DFT results

compound; symmetry; theory; remark; result; experiment
(311) KSrCeSbO6 surface; F-43m, No. 216; DFT-r2SCAN; perhaps lowered by a distortion; surface formation energy 1.2 J/m2; -
(102) chalcopyrite copper aluminum ditelluride surface; -; r2SCAN+rVV10; -; surface formation energy 0.6 J/m2; -
alpha-lithium oxide; -; DFT-r2SCAN; -; formation energy from the elements -2.0 eV atom⁻¹; formation enthalpy -598 kJ/mol (298 K, Kubaschewski thermochemical tables)
(112) nickel sulfate surface; Cmcm, No. 63; r2SCAN+U; -; surface formation energy 0.7 J/m2; -
Y4Zr3O12; P-1, No. 2; HSE06 with spin-orbit coupling; -; theoretical energy gap 5.8 eV; -
Cd2Si2As3P; C2, No. 5; G0W0@r2SCAN; -; "smallest direct energy gap from single-shot GW with r²SCAN orbitals and eigenvalues 1.81 eV; G₀W₀/r²SCAN gap difference Eg(direct) − Eg(fundamental) 0.00 eV"; -
cubic mercury telluride; F-43m, No. 216; r2SCAN+rVV10; -; "crystal density 7.84 g cm⁻³; crystal binding energy relative to isolated atoms 1.78 eV atom⁻¹; Fermi-level density of states 0.005 per eV per atom"; density 8.12 g/cm³ (zincblende, calculated from unit cell), cohesive energy 1.6 eV per atom (298 K)
LiAlSi3O8; P-1, No. 2; DFT-r2SCAN; -; magnetization M 0.0 Bohr magnetons per atom; -
(101) tetragonal sodium thiophosphate surface; -; DFT-r2SCAN; -; surface formation energy 0.3 J/m2; -
Ba(ClO3)2·H2O; C2/c; DFT-r2SCAN; -; magnetization M 0.0 Bohr magnetons per atom; -
(211) La2Au2Cd surface; P4/mbm, No. 127; DFT-r2SCAN; -; surface formation energy 0.9 J/m2; -
FeC2O4·2H2O; C2/c, No. 15; DFT-r2SCAN; the magnetic order is undecided; magnetization M 0.3 Bohr magnetons per atom; -
BaIn2P2; P63/mmc, No. 194; a fit to the RPA's screening (on r2SCAN's bands); -; inverse screening length μ 1.19 Å⁻¹; -
Fe4CoAl2; R-3m, No. 166; DFT-r2SCAN; -; formation energy from the elements -0.2 eV atom⁻¹; -
Ca3Ni2H9; P-3m1, No. 164; DFT-r2SCAN; -; "crystal density 3.19 g cm⁻³; energy above the lowest-energy combination of other phases 7 meV atom⁻¹; crystal binding energy relative to isolated atoms 3.14 eV atom⁻¹; Fermi-level density of states 0.14 per eV per atom"; -
Ti3Pt; Pm-3n, No. 223; DFT-r2SCAN; -; formation energy from the elements -0.7 eV atom⁻¹; -